First-principles data

| formula | symmetry | system | observed | method | result |
|---|---|---|---|---|---|
| Ta4AlC3 MAX phase | - | germanium at the carbon position (GeC) (site 1 of 2), 4.17% Ge doping | - | HSE06 | mean density of states in a window of roughly ±0.4 eV centred on EF 0.266 states/eV per atom |
| intermetallic MoIr2Co | Cmcm | neutral iridium-on-molybdenum antisite defect (IrMo), 32-atom host supercell | - | r2SCAN+rVV10 | mean density of states in a window of roughly ±0.4 eV centred on EF 0.630 states/eV per atom; spin polarization P close to the Fermi level 13.66 %; total spin moment ms of the cell 13.92 μB; maximum site-projected spin moment 1.698 μB |
| intermetallic Hf3In4 | P4/mbm | - | - | WC | mean density of states in a window of roughly ±0.4 eV centred on EF 0.670 states/eV per atom |
| intermetallic Au2Cu2Sn | P4/mbm | - | - | MGGAC | mean density of states in a window of roughly ±0.4 eV centred on EF 0.258 states/eV per atom |
| B2 CoGa | Pm-3m | lithium at the gallium position (LiGa), site fraction 1/16 | - | r²SCAN | mean density of states in a window of roughly ±0.4 eV centred on EF 0.430 states/eV per atom |
| intermetallic NbRh2Pd | P4/mmm | gold at the palladium position (AuPd), site fraction 1/8 | - | GGA-PBEsol | mean density of states in a window of roughly ±0.4 eV centred on EF 0.618 states/eV per atom |
| KVS2O8 | C2/m | neutral oxygen monovacancy (v_O) (site 1 of 3), 36-atom host supercell | - | GGA-PBEsol | mean density of states in a window of roughly ±0.4 eV centred on EF 0.249 states/eV per atom; spin polarization P close to the Fermi level 100 %; total spin moment ms of the cell 6 μB; maximum site-projected spin moment 1.742 μB |
| intermetallic NbIrCo4 | F-43m | - | - | GGA-PBEsol | mean density of states in a window of roughly ±0.4 eV centred on EF 1.350 states/eV per atom; spin polarization P close to the Fermi level -47.00 %; maximum site-projected spin moment 1.365 μB |
| intermetallic Ir8Ag5Rh | Amm2 | - | - | HSE06 | mean density of states in a window of roughly ±0.4 eV centred on EF 0.608 states/eV per atom |
| titanium indium sulfide (Ti2InS) | R-3m | - | - | HSE06 | mean density of states in a window of roughly ±0.4 eV centred on EF 0.607 states/eV per atom |
| UBi | Fm-3m | - | ordered moment = 3 μB (for U) | HSE06 | mean density of states in a window of roughly ±0.4 eV centred on EF 0.205 states/eV per atom; spin polarization P close to the Fermi level 71.52 %; maximum site-projected spin moment 2.828 μB |
| hafnium tantalum vanadium carbide (HfTa4VC4) | P2/m | neutral carbon self-interstitial (C_i), 30-atom host supercell | - | r²SCAN | mean density of states in a window of roughly ±0.4 eV centred on EF 0.372 states/eV per atom |